Calculated properties

crystal & space group & theory & remark & result & experimental value \\
\hline
double perovskite Sr₂CaWO₆ & P2₁/c & HSE06 hybrid DFT & - & calculated minimum direct band gap 4.75 eV; ρ 5.94 g/cm³; decomposition energy (negative if stable) -36 meV/atom & band gap = 3.6 eV (powder, diffuse reflectance) \\
mercury neptunium oxide Hg₂NpO₄ & P1̄ & HSE06 hybrid DFT & - & calculated minimum direct band gap 2.08 eV & - \\
magnesium mercury telluride MgHgTe₂ & R3m & HSE06 hybrid DFT & - & calculated minimum direct band gap 0.98 eV; calculated Eg (with SOC) 0.69 eV & - \\
cadmium zinc oxide CdZn₄O₅ & I4̄m2 & HSE06 hybrid DFT & - & calculated minimum direct band gap 1.89 eV; calculated Eg (with SOC) 1.88 eV & - \\
Ag₆SnO₄(SO₄) & I4₁/amd & HSE06 hybrid DFT & - & calculated minimum direct band gap 0.53 eV; calculated Eg (with SOC) 0.53 eV & - \\
ullmannite-type IrSbSe & - & HSE06 hybrid DFT & - & calculated minimum direct band gap 2.06 eV & - \\
GaAl3Sb4 & P-43m & HSE06 hybrid DFT & - & calculated minimum direct band gap 1.34 eV; calculated Eg (with SOC) 0.90 eV & - \\
lead magnesium oxide PbMgO₃ & R3̄ & HSE06 hybrid DFT & - & calculated minimum direct band gap 2.77 eV; calculated Eg (with SOC) 2.55 eV; ρ 7.68 g/cm³; decomposition energy (negative if stable) 22 meV/atom & - \\
barium hafnium oxide Ba₃Hf₂O₇ & I4/mmm & HSE06 hybrid DFT & - & calculated minimum direct band gap 5.30 eV & - \\
NaHSO4·H2O & Cc & HSE06 hybrid DFT & - & calculated minimum direct band gap 7.58 eV & - \\
magnesium ruthenium oxide MgRu₂O₆ & P3̄1m & HSE06 hybrid DFT & - & calculated minimum direct band gap 2.00 eV & - \\
copper zinc indium sulfide Cu₂ZnIn₂S₅ & C222₁ & HSE06 hybrid DFT & - & calculated minimum direct band gap 1.45 eV; calculated Eg (with SOC) 1.45 eV & - \\
MgPSe₂S & C2/m & HSE06+D3 & - & calculated minimum direct band gap 3.10 eV; calculated Eg (with SOC) 3.06 eV; ρ 3.76 g/cm³; decomposition energy (negative if stable) 4 meV/atom & - \\
Cu₃SbTe₃ & R3̄ & HSE06 hybrid DFT & - & calculated minimum direct band gap 1.15 eV & - \\
Y₃SbO₆ & R3 & HSE06 hybrid DFT & - & calculated minimum direct band gap 3.77 eV; calculated Eg (with SOC) 3.67 eV & - \\
scheelite lutetium phosphate & - & HSE06 hybrid DFT & - & calculated minimum direct band gap 7.88 eV; ρ 7.14 g/cm³; decomposition energy (negative if stable) 88 meV/atom & LuPO4 (I41/amd): optical gap = 8.6 eV (host exciton creation energy), density = 6.53 g/cm³ \\
CaGeF₆ & Fm3̄m & HSE06 hybrid DFT & - & calculated minimum direct band gap 8.87 eV; calculated Eg (with SOC) 8.86 eV & - \\
copper tantalum oxide CuTaO₃ & C2/m & GGA-PBEsol & - & calculated minimum direct band gap 1.64 eV & CuTaO3 (R-3c): band gap = 2.23 eV (powder, diffuse reflectance) \\
magnesium niobium nitride Mg₂NbN₃ & C2/c & HSE06 hybrid DFT & - & calculated minimum direct band gap 3.01 eV; calculated Eg (with SOC) 2.30 eV & - \\
sulvanite Cu3NbSe4 & P-43m & HSE06 hybrid DFT & - & calculated minimum direct band gap 2.71 eV & smallest direct gap = 2.45 eV (powder, optical absorption) \\
Sr5Ti2N6 & C2/c & HSE06 hybrid DFT & - & calculated minimum direct band gap 2.59 eV; calculated Eg (with SOC) 2.59 eV & - \\
orthorhombic LaGaO3 & Pnma & r2SCAN meta-GGA & - & calculated minimum direct band gap 4.51 eV & band gap = 4.4 eV \\
DyHO & R3̄m & vdW-DF3-opt2 & 4f levels left out & calculated minimum direct band gap 3.65 eV & - \\
melilite-type Y₂Be₂SiO₇ & - & HSE06 hybrid DFT & - & calculated minimum direct band gap 7.01 eV; calculated Eg (with SOC) 6.99 eV & - \\